DFT results

Calculations on N2 O1 Si1 Zr1 in Cc with GGA-PBEsol yield a ΔH_f of -1.85 eV atom⁻¹.
Calculations on YScAl2P4 in R-3m with PET-OMAD-S (machine-learned potential) yield a ΔH_f of -0.93 eV atom⁻¹.
Calculations on Ga2AlN3 in P3m1 (-0.5% biaxial strain in the (0001) plane) with GGA-PBEsol yield a hole effective mass (harmonic mean over directions) of 0.600 m_e, a strain energy of 0.813 meV per atom and an average in-plane stress (σ_xx + σ_yy)/2 (tensile > 0) of -2.238 GPa.
Calculations on ordered GaSe0.5S0.5 in Cm with PBEsol+D3(BJ) yield a mean atomic volume of 22.0 Å³/atom.
Calculations on delta-tungsten monocarbide with PET-MAD-S 1.6 (machine-learned potential) yield a min. optical phonon freq. at Γ (imag. as negative) of 573.0 cm⁻¹.
With GFN1-xTB (tight binding), we obtain for 3C-carborundum (under biaxial strain of +3% in the (110) plane) a strain energy of 28.02 meV per atom and an average in-plane stress (σ_xx + σ_yy)/2 (tensile > 0) of 12.72 GPa.
With LDA, we obtain for Al2AsSb in R3m (+2.4% biaxial strain in the (10-10) plane, other dimensions held) (remark: without LO-TO splitting) a top zone-centre optical mode of 341 cm⁻¹.
Calculations on ordered Mg0.5Zn0.5Se in P3m1 with LDA (remark: doubtful) yield a min. optical phonon freq. at Γ (imag. as negative) of 46.85 cm⁻¹.
As measured, SiS2 (I-42d) has a volume of 21.34 Å³/atom (diffraction). Calculations on SiS2 in P3221 with GGA-PBEsol yield a mean atomic volume of 21.1 Å³/atom.
With LDA, we obtain for Al1 Bi1 Ga1 N1 in Pmm2 an average Fermi velocity of 6.936 10⁵ m/s.
With r²SCAN, we obtain for C1 N2 Ti2 Zr1 in I4/mmm (under biaxial strain of -3% in the (110) plane) a mean density of states in a window of roughly ±0.2 eV centred on E_F of 0.351 states/eV per atom, a strain energy of 42.46 meV per atom and an average in-plane stress (σ_xx + σ_yy)/2 (tensile > 0) of -22.46 GPa.
Calculations on cubic PbTiO3 in Pm-3m with HSE yield a computed lowest direct bandgap of 2.750 eV.